Simulation summary

| formula | space group | system | method | remark | result | experiment |
|---|---|---|---|---|---|---|
| MnNi5Sn2N2 | I4/mmm | - | WC | doubtful: it includes the strain energy of another functional's geometry | formation energy -0.19 eV/atom | - |
| In3Ga2As2Sb3 | R3m | - | DFT-PBEsol | - | volume 29.6 Å³/atom | - |
| TiRhCuAl | F-43m | - | BEEF-vdW | - | bulk modulus 156 GPa | - |
| AgInSTe | I212121 | - | DFT-r2SCAN | - | mean electron effective mass 0.09 m_e | - |
| Ca2V2O7 | P-1 | -1.5% uniaxial strain along [010] | DFT-r2SCAN | - | energy relative to the unstrained cell 1.036 meV/atom; uniaxial stress, positive in tension -1.743 GPa | - |
| Cs2K2BeBi2 | R3m | - | r2SCAN+SOC | - | mean electron effective mass 0.25 m_e | - |
| Mg2TiGa | P4/mmm | - | MACE-MPA-0 (machine-learned potential) | - | bulk modulus 67 GPa | - |
| YAl3 | R-3m | - | DFT-r2SCAN | - | lattice constant a 6.001 Å; lattice constant c 7.339 Å; density 3.697 g/cm³; mean distance to the nearest neighbour 2.998 Å; mean distance from Y to its 12 nearest neighbours 2.999 Å | YAl3 (phase not stated): density = 3.613 g/cm³ (X-ray density) |
| Al2BP3 | P3m1 | at 4.5 GPa | DFT-PBEsol | without LO-TO splitting | highest zone-center phonon frequency 725 cm-1 | - |
| Mn2FeGe3 | Cmmm | - | DFT-HSE06 | doubtful | volume 17.2 Å³/atom | - |
| CoMn3Ni4 | P4/mmm | +1.6% uniaxial strain along [110] | DFT-PBEsol | not the ground state | calculated band gap 0.00 eV | - |
| rhombohedral MoS2 | - | +1% uniaxial strain along [0001] | PET-OMat-S+D3(BJ) (machine-learned potential) | - | volume 17.6 Å³/atom | unstrained MoS2 (R3m): volume = 17.73 Å³/atom (diffraction) |
| Zn3CdS2Se2 | Cm | - | DFT-PBEsol | - | mean electron effective mass 0.12 m_e | - |
| monoclinic WO3 | P21/c | -1% uniaxial strain along [100] | DFT-PBEsol | - | volume 13.7 Å³/atom | unstrained WO3 (P21/c): volume = 13.24 Å³/atom (diffraction) |
| stannite-type CuMn2InSe4 | I-42m | -0.75% biaxial strain in the (001) plane | DFT-HSE06 | without LO-TO splitting | highest zone-center phonon frequency 224 cm-1 | - |
| Zn4Se2STe | Cm | - | DFT-r2SCAN | - | mean electron effective mass 0.15 m_e | - |
| VSi2 | P6222 | on the lattice of HfSi2 | PBEsol+DMFT | - | largest lasting moment of a d shell in the paramagnet 0.395 μB; largest instantaneous moment of a d shell 1.971 μB; mass enhancement of the quasiparticles 1.382 | - |
| BiIn2SbTe6 | Cm | +2.25% shear strain between [100] and [010] | rVV10 | without LO-TO splitting | highest zone-center phonon frequency 148 cm-1 | - |
| NbIrPb | F-43m | - | SCAN | doubtful: it includes the strain energy of another functional's geometry | formation energy -0.39 eV/atom | - |
| NaGaSSe | I212121 | - | SevenNet-0 (machine-learned potential) | - | shear modulus (Hill average) 8.52 GPa; Young's modulus (Hill average) 23.29 GPa; Poisson's ratio (Hill average) 0.366; longitudinal speed of sound in a polycrystal 3.471 km/s; transverse speed of sound in a polycrystal 1.595 km/s; elastic Debye temperature 182.4 K | - |
| TePCl | P3m1 | - | r2SCAN+D3(BJ) | - | calculated band gap 1.13 eV | - |
| Mg4ZnO5 | Immm | -1% biaxial strain in the (010) plane | rigid-ion Morse (force field) | - | volume 9.3 Å³/atom | - |
| matlockite-type BaFCl | - | +1.2% shear strain between [001] and [110] | vdW-DF-cx | - | lowest optical phonon at the zone centre (negative if imaginary) 81.25 cm⁻¹ | - |
| Sn3Si5 | P-43m | - | DFT-PBEsol | - | lowest optical phonon at the zone centre (negative if imaginary) 64.54 cm⁻¹ | - |